First-principles data

Q: What does HSE06 give for Fe7Al2 [P-3m1] (at 9 GPa)?
A: The net spin moment is 2.05 μB per atom.

In the lab, Co2MnGe (Fm-3m) shows a saturation moment per atom of 1.267 μB (5 K, SQUID magnetometry).
Q: What does AM05 give for Heusler Co2MnGe?
A: The net spin moment is 1.25 μB per atom.

Q: What does TASK give for NbCoPb [F-43m] (on the lattice of NbIrPb)?
A: The net spin moment is 0.00 μB per atom.

Task: estimate the r²SCAN+SOC result for ZnMnSe2 [P-4m2].
Answer: net spin moment 0.00 μB per atom